First-principles data

HSE06@PBE predicts that sodium carbide (No. 142) (+2.25% (001) biaxial strain) has a calculated bandgap energy of 4.7 eV.

PET-OMat-S (machine-learned potential) predicts that Co2Ag2Al3 (No. 8) (+2% uniaxial deformation along [001]) has an average volume per atom of 15 Å³/atom.

PET-OMAD-S (machine-learned potential) predicts that wurtzite MgO (P63mc) (-2% biaxial strain in the (10-10) plane) has an average volume per atom of 12 Å³/atom. Experiment gives unstrained MgO (Fm-3m) a volume of 9.31 Å³/atom (296 K, diffraction).

GGA-PBEsol predicts that CoTi (Pm-3m) (at 6 GPa) has a length of lattice vector a of 2.903 angstrom, a density of 7.250 g/cc, a mean nearest-neighbor separation of 2.514 angstrom and a mean bond length between the Ti site and its 8 nearest neighbours of 2.514 angstrom. In experiments on CoTi (bcc, Pm-3m) at ambient pressure, a = 2.994 Å (298 K).

GGA-PBE gives ScInNb2O8 (No. 3) (remark: doubtful) a harmonic average of the effective mass of holes over crystal directions of 2.529 m0.

HSE06 predicts that Cs6Cl5Br (No. 65) has a calculated smallest valence-to-conduction band gap at the same k-point of 6.176 eV.

WC gives Ga3AlP3As (No. 8) (-3% uniaxial deformation along [010]) an electron effective mass m* of 0.39 m0.

PET-MAD-S 1.6 (machine-learned potential) predicts that sodium bromide (No. 221) has an average volume per atom of 25 Å³/atom. Experiment gives NaBr (Fm-3m) a volume of 26.64 Å³/atom (diffraction).

r²SCAN predicts that VTiSi (No. 216) has a magnetic moment per atom of 1.4 μB/atom.

GGA-PBE gives hafnium silicate (No. 166) (+0.75% (0001) biaxial strain) (remark: doubtful) a harmonic average of the effective mass of holes over crystal directions of 1.937 m0.

rev-vdW-DF2 predicts that indium antimonide (No. 129) has a density of 7.106 g/cc, a mean nearest-neighbor separation of 3.282 angstrom, a length of lattice vector a of 3.282 angstrom, a c-axis length of 10.27 angstrom and a mean bond length between the In site and its 12 nearest neighbours of 3.370 angstrom. In experiments on InSb (F-43m), the density is 5.76 g/cm³ (solid at its melting point).

GGA-PBEsol predicts that InGa3P3As (No. 8) (-3% (001) biaxial strain) has a longest Ga–X distance (X = first-shell neighbor) of 2.458 angstrom and an εzz (z normal to the (001) plane) of 2.409 %.

r²SCAN gives Na2Br3 (R-3c) a density of states N(E) averaged over approximately EF ± 0.2 eV of 0.952 states/eV per atom.

LDA predicts that a nanosheet of BiSbSe3 (biaxially strained in plane by +1.5%) has an ionization potential (IP) of 5.9 eV.

GGA-PBEsol predicts that WSiC2 (No. 156) (P3m1-type order, 25% pairs of dissimilar atoms) has a density of 8.554 g/cc, a mean nearest-neighbor separation of 1.931 angstrom, a length of lattice vector a of 3.089 angstrom and a c-axis length of 22.17 angstrom.

GGA-PBE predicts that a nanosheet of germanium selenide (remark: without LO-TO splitting) has an ω_max(Γ) of 227 1/cm.